Calculated properties

[rSCAN] Mg2As2O7 (P-1): formation enthalpy = -2.10 eV/atom
[MGGAC] In2Si2O7 (C2/m), at 3 GPa: electron band mass = 0.39 m0
[DFT (r2SCAN)] Pt2PdNi4 (R3m), spins ferromagnetic (remark: doubtful: it includes the strain energy of another functional's geometry): formation enthalpy = 0.02 eV/atom
[DSH] Ga5ScN6 (Pmm2): calculated Eg^dir = 3.521 eV
[BEEF-vdW] VTa2Se4 (C2/m) (remark: doubtful: it includes the strain energy of another functional's geometry): formation enthalpy = -0.67 eV/atom
[rVV10] C10H24P2O4 (C2/m), +2% uniaxial strain along [001], other dimensions held (remark: doubtful): hole effective mass (harmonic mean over directions) = 3.101 m0
[DFT (r2SCAN)] ordered Ga0.25Sc0.75N (Imm2): mean atomic volume = 12.9 Å3/atom
[DFT (r2SCAN)] Ca2Ir4ZnSi3 (P-4m2): lattice parameter a = 4.120 angstrom, lattice parameter c = 9.942 angstrom, D_calc = 9.825 g cm⁻³, nearest-neighbor distance averaged over all atoms = 2.548 angstrom
[DFT (PBEsol)] In2Au2Al3Sb7 (R3m): DOS near EF (about ±0.4 eV) = 0.280 states/eV per atom
[TM] Mn2Rh3P (P-3m1): net magnetization = 1.63 Bohr magnetons per atom
[DFT (r2SCAN)] Mo2Co (I4/mcm), -2.25% uniaxial strain along [110]: DOS near EF (about ±0.2 eV) = 1.012 states/eV per atom, strain energy Es = 6.136 meV per atom, axial stress under uniaxial loading (tensile positive) = -6.488 GPa
[optB88-vdW] KHBr2 (I4/mcm): mean atomic volume = 26.2 Å3/atom
[DFT (r2SCAN)] SrRhHgGa2 (P4/mmm), on the lattice of SrCoHgGa2: calculated bandgap = 0.00 eV
[MGGAC] LaNiO2 (R-3m), on the lattice of GdNiO2 (remark: doubtful): DOS near EF (about ±0.2 eV) = 1.152 states/eV per atom, degree of spin polarisation around EF = -100 %
[r²SCAN+D3(BJ)] C16H12N8S2 (P-1) (remark: doubtful): hole effective mass (harmonic mean over directions) = 3.625 m0
[PBEsol+SOC] NbCoNiAl (F-43m): calculated bandgap = 0.00 eV
[PET-OMat-S (machine-learned potential)] Na4MgSi2Se6 (C2): mean atomic volume = 24.4 Å3/atom
[MEAM (force field)] Cr3Fe (P6_3/mmc): bulk modulus = 183 GPa
[DFT (r2SCAN)] MgCu2O3 (Pmmn), -0.5% uniaxial strain along [100]: mean atomic volume = 9.9 Å3/atom; vs experiment: unstrained MgCu2O3 (Pmmn): volume 9.94 Å³/atom (diffraction)
[hybrid DFT (HSE06)] Al (P6/mmm): mean atomic volume = 17.0 Å3/atom; vs experiment: Al (Fm-3m): volume 16.60 Å³/atom (diffraction)
[vdW-DF-cx] Na3AlF6 (I4/mmm) (remark: doubtful): hole effective mass (harmonic mean over directions) = 5.601 m0
[DFT (r2SCAN)] Li2ZnBr2I2 (P1): electron band mass = 0.42 m0
[DFT-LDA] Ir5CoAl4 (P4/mmm), at 20 GPa: DOS near EF (about ±0.2 eV) = 0.517 states/eV per atom, degree of spin polarisation around EF = -57.25 %, maximum site-projected spin moment = 1.793 μ_B
[DFT (PBEsol)] In2Al5As4P3 (R3m): electron band mass = 0.35 m0